HSE03 gives ordered Zr0.5Ti0.5O2 [#18] a calculated E_gap of 3.96 eV. Experimentally, Zr0.5Ti0.5O2 (alloy, Pbcn) has a band gap of 3.65 eV (diffuse reflectance at room temperature).
PBE predicts that ordered In0.5Ga0.5Te [#23] (+2% biaxial strain in the (010) plane) has an elastic strain energy of 2.920 meV/atom and a ⟨σ∥⟩ (tension positive) of 0.760 GPa.